First-principles data

1. K2Ba4Hf4RuOsO18 [P2/m]: r2SCAN theoretical band gap Eg 0.48 eV
2. S [P3_121]: HSE06 theoretical band gap Eg 3.02 eV; vs lab value: S (native sulfur, Fddd): band gap 2.6 eV (approximate)
3. Ba2BeP2 [Ibam]: HSE06 theoretical band gap Eg 1.15 eV
4. C7HN [Pnma]: r2SCAN theoretical band gap Eg 0.26 eV
5. LiCuZnIn2Te5 [P1]: HSE06 theoretical band gap Eg 1.59 eV
6. Zn2InAsN4 [I-4]: HSE06 theoretical band gap Eg 2.17 eV
7. LN-type ZnSnO3: r2SCAN+rVV10 theoretical band gap Eg 2.02 eV; vs lab value: band gap 3.4 eV
8. Nb5Se8 [C2/m]: r2SCAN+rVV10 theoretical band gap Eg 0.00 eV
9. Fe3Al4Si [C2/c], no spin: r2SCAN theoretical band gap Eg 0.00 eV
10. AgSbO3 [F-43m]: r2SCANh theoretical band gap Eg 1.78 eV; vs lab value: AgSbO3 (phase not stated): band gap 2.3 eV
11. CsNdTe4 [P4/nbm]: HSE06 (remark: 4f levels left out) theoretical band gap Eg 0.80 eV
12. HfMn2C2 [P-1]: r2SCAN theoretical band gap Eg 0.00 eV
13. Ba5YbIn4F24 [P4/m]: HSE06 theoretical band gap Eg 0.43 eV
14. BaNdCuO2(BO3) [P4bm]: r2SCAN (remark: 4f levels left out) theoretical band gap Eg 0.54 eV
15. MnHfN2 [P3m1]: HSE06 theoretical band gap Eg 2.24 eV
16. CsNa2SbSe4 [I-42m]: G0W0 with spin-orbit coupling theoretical band gap Eg 3.40 eV
17. CuGa2RhS5 [P1]: r2SCAN+rVV10 theoretical band gap Eg 1.02 eV
18. Cu4WSe5 [P3]: r2SCAN+rVV10 theoretical band gap Eg 0.00 eV
19. Ti4MoNi3 [P4/mmm]: r2SCAN theoretical band gap Eg 0.00 eV
20. SrTcO3 [Cmc21]: HSE06 theoretical band gap Eg 2.75 eV
21. Zn3O2 [Pmc2_1]: r2SCAN theoretical band gap Eg 0.00 eV
22. Li10MnFe6(AsO4)(PO4)7 [P1]: r2SCAN+U theoretical band gap Eg 2.96 eV
23. LiMnAs [P4/nmm]: r2SCAN theoretical band gap Eg 0.76 eV
24. Sr2Pb2HoCu3O8 [P4/mmm]: HSE06 (remark: 4f levels left out) theoretical band gap Eg 2.20 eV
25. RbFeSiO4 [Cm]: r2SCAN theoretical band gap Eg 2.91 eV
26. LiMnSiO4 [Pc]: HSE06 theoretical band gap Eg 2.48 eV
27. TlTaS3 [Pnma]: G0W0 with spin-orbit coupling theoretical band gap Eg 1.13 eV; vs lab value: optical gap 0.78 eV (at an unstated temperature)
28. Cd4GeTe6 [Cc]: HSE06+D3 theoretical band gap Eg 0.66 eV
29. GeSe2S [P2_1/c]: r2SCAN theoretical band gap Eg 1.79 eV
30. AuGa3O6 [P2_1/c]: HSE06 theoretical band gap Eg 3.41 eV
31. Cu3FeGaRh3O9 [P3m1]: r2SCAN+U theoretical band gap Eg 1.01 eV
32. Mn2W2O9 [C2/c]: HSE06 theoretical band gap Eg 2.35 eV